First-principles data

According to MACE-MPA-0 (machine-learned potential), cubic LAO (on the lattice of YAlO3) has a GH of 153.3 GPa, a Hill Young's modulus EH of 386.1 GPa, an elastic stiffness constant C11 of 442.4 GPa, an elastic stiffness constant C12 of 178.9 GPa, an elastic stiffness constant C44 of 169.7 GPa and a Poisson's ratio νH in the Hill approximation of 0.259.
According to DFT (r2SCAN), ZrVF6 (Fm-3m) has a GH of 34.72 GPa, a Hill Young's modulus EH of 91.74 GPa, an elastic stiffness constant C11 of 224.4 GPa, an elastic stiffness constant C12 of 16.01 GPa, an elastic stiffness constant C44 of 12.98 GPa and a largest on-site spin moment of 2.654 Bohr magnetons.
At the DFT-PBEsol level, CuBiPCl (Pmn21) shows a GH of 19.63 GPa, a Hill Young's modulus EH of 51.57 GPa, a Poisson's ratio νH in the Hill approximation of 0.314, an aggregate compressional wave velocity VP of 3.366 km s⁻¹ and a transverse elastic wave velocity in the polycrystal of 1.754 km s⁻¹.
At the SevenNet-l3i5 (machine-learned potential) level, CuFe2Se4 (Fd-3m) shows a GH of 24.57 GPa, a Hill Young's modulus EH of 67.23 GPa, an elastic stiffness constant C11 of 114.6 GPa, an elastic stiffness constant C12 of 70.03 GPa, an elastic stiffness constant C44 of 26.24 GPa and a Poisson's ratio νH in the Hill approximation of 0.368.
At the MACE-MPA-0 (machine-learned potential) level, PbSnCl4 (R-3m) shows a GH of 10.30 GPa, a Hill Young's modulus EH of 28.40 GPa, an elastic stiffness constant C11 of 51.71 GPa, an elastic stiffness constant C12 of 29.48 GPa, an elastic stiffness constant C13 of 35.07 GPa and an elastic stiffness constant C33 of 46.58 GPa.
At the DFT-PBE level, Sn3CGe2 (P3m1) shows a GH of 31.24 GPa, a Hill Young's modulus EH of 78.99 GPa, an elastic stiffness constant C11 of 95.57 GPa, an elastic stiffness constant C12 of 36.67 GPa, an elastic stiffness constant C13 of 29.20 GPa and an elastic stiffness constant C33 of 122.2 GPa.
According to DFT-PBEsol, Ga4P3As (Pm) has a GH of 49.95 GPa, a Hill Young's modulus EH of 124.3 GPa, a Poisson's ratio νH in the Hill approximation of 0.244, a Vickers hardness (empirical model) of 7.543 GPa and an aggregate compressional wave velocity VP of 5.737 km s⁻¹.
At the DFT-PBE level, cubic PbTiO3 (Pm-3m) shows a GH of 91.01 GPa, a Hill Young's modulus EH of 232.5 GPa, an elastic stiffness constant C11 of 285.4 GPa, an elastic stiffness constant C12 of 118.2 GPa and an elastic stiffness constant C44 of 96.35 GPa. Experimentally, it has a C11 of 234 GPa (cubic paraelectric, 783 K) and a C44 of 62 GPa (cubic paraelectric, 783 K). Experimentally, PbTiO3 (P4mm) has a Young's modulus of 81 GPa (298 K).
According to DFT-PBE, In2Hf2O7 (C2/m) has a GH of 25.69 GPa, a Hill Young's modulus EH of 71.42 GPa, a Poisson's ratio νH in the Hill approximation of 0.390, an aggregate compressional wave velocity VP of 4.585 km s⁻¹ and a transverse elastic wave velocity in the polycrystal of 1.945 km s⁻¹.
According to optB88-vdW, β-mercury sulfide (on the lattice of CdS) has a GH of 9.95 GPa, a Hill Young's modulus EH of 28.35 GPa, an elastic stiffness constant C11 of 68.98 GPa, an elastic stiffness constant C12 of 59.59 GPa, an elastic stiffness constant C44 of 16.36 GPa and a Poisson's ratio νH in the Hill approximation of 0.425. As measured, unstrained HgS (cubic, F-43m) has a C12 of 62.2 GPa and a C44 of 26.4 GPa. As measured, unstrained HgS (β, F-43m) has a C11 of 81.3 GPa (300 K).
According to PET-MAD-S 1.6 (machine-learned potential), Mg2Cd2HgSe5 (R3m) has a GH of 15.42 GPa, a Hill Young's modulus EH of 41.75 GPa, an elastic stiffness constant C11 of 72.21 GPa, an elastic stiffness constant C12 of 37.24 GPa, an elastic stiffness constant C13 of 32.92 GPa and an elastic stiffness constant C33 of 78.06 GPa.
According to SevenNet-l3i5 (machine-learned potential), Hf2Ti2Si3Ge (Pm) has a GH of 69.16 GPa and a Hill Young's modulus EH of 177.4 GPa.
At the DFT-PBEsol level, ScAlN2 (P3m1) shows a GH of 64.04 GPa, a Hill Young's modulus EH of 170.2 GPa, an elastic stiffness constant C11 of 269.9 GPa, an elastic stiffness constant C12 of 120.2 GPa and an elastic stiffness constant C13 of 132.0 GPa.
According to SevenNet-l3i5+D3(BJ) (machine-learned potential), Ge5SnN8 (R-3m) has a GH of 125.2 GPa, a Hill Young's modulus EH of 314.3 GPa, an elastic stiffness constant C11 of 394.4 GPa, an elastic stiffness constant C12 of 132.6 GPa, an elastic stiffness constant C13 of 114.9 GPa and an elastic stiffness constant C33 of 409.5 GPa.
According to PBE+D3(BJ), Ga4TeSe2S (P3m1) has a GH of 19.00 GPa, a Hill Young's modulus EH of 47.17 GPa, an elastic stiffness constant C11 of 88.68 GPa, an elastic stiffness constant C12 of 23.24 GPa and an elastic stiffness constant C13 of 11.40 GPa.
According to PET-OMat-S (machine-learned potential), rock salt yttrium monosulfide (Fm-3m) has a GH of 27.66 GPa, a Hill Young's modulus EH of 75.44 GPa, an elastic stiffness constant C11 of 216.4 GPa, an elastic stiffness constant C12 of 30.32 GPa and an elastic stiffness constant C44 of 8.33 GPa. Experimentally, it has a shear modulus of 48.9 GPa (from the elastic constants, on a single crystal), a Young's modulus of 125.5 GPa (single crystal, isotropic average of ultrasonic single-crystal elastic constants), a C11 of 250 GPa, a C12 of 20 GPa and a C44 of 30 GPa.
According to DFT-PBEsol, ScLuO3 (P3m1) has a GH of 39.17 GPa, a Hill Young's modulus EH of 109.2 GPa, an elastic stiffness constant C11 of 288.1 GPa, an elastic stiffness constant C12 of 171.1 GPa, an elastic stiffness constant C13 of 117.4 GPa and an elastic stiffness constant C33 of 202.4 GPa.
According to PET-OMat-S (machine-learned potential), MnCoNi2 (Pmmm) has a GH of 70.70 GPa, a Hill Young's modulus EH of 184.4 GPa and a max. Γ phonon freq. (computed cell) of 338.6 cm^-1.
At the MACE-MPA-0 (machine-learned potential) level, Ba2SrTi3O9 (P3m1) shows a GH of 54.11 GPa, a Hill Young's modulus EH of 139.8 GPa, a Poisson's ratio νH in the Hill approximation of 0.292, an aggregate compressional wave velocity VP of 5.789 km s⁻¹, a transverse elastic wave velocity in the polycrystal of 3.139 km s⁻¹ and a Debye temperature ΘD from the average sound velocity of 442.3 K.
According to DFT (LDA), BaPbZr2O6 (Pmm2) has a GH of 76.37 GPa and a Hill Young's modulus EH of 197.0 GPa.
At the DFT-PBEsol level, NaLaZr2O6 (P4/mmm) shows a GH of 77.40 GPa, a Hill Young's modulus EH of 201.2 GPa, an elastic stiffness constant C11 of 310.4 GPa, an elastic stiffness constant C12 of 65.88 GPa and an elastic stiffness constant C13 of 106.0 GPa.
At the MACE-MPA-0 (machine-learned potential) level, Co2PdNi (P21/m) shows a GH of 81.97 GPa, a Hill Young's modulus EH of 214.3 GPa, a Poisson's ratio νH in the Hill approximation of 0.307, an aggregate compressional wave velocity VP of 5.540 km s⁻¹, a transverse elastic wave velocity in the polycrystal of 2.923 km s⁻¹ and a Debye temperature ΘD from the average sound velocity of 422.1 K.
At the PET-OMat-S (machine-learned potential) level, AgSbS2 (silver antimony sulfide) (R3m) shows a GH of 9.99 GPa, a Hill Young's modulus EH of 28.23 GPa, an elastic stiffness constant C11 of 70.49 GPa, an elastic stiffness constant C12 of 33.73 GPa, an elastic stiffness constant C13 of 46.49 GPa and an elastic stiffness constant C33 of 118.8 GPa.
At the MACE-MPA-0+D3(BJ) (machine-learned potential) level, In8Se5S3 (P3m1) shows a GH of 16.94 GPa, a Hill Young's modulus EH of 42.62 GPa, an elastic stiffness constant C11 of 72.85 GPa, an elastic stiffness constant C12 of 27.82 GPa, an elastic stiffness constant C13 of 9.99 GPa and an elastic stiffness constant C33 of 40.75 GPa.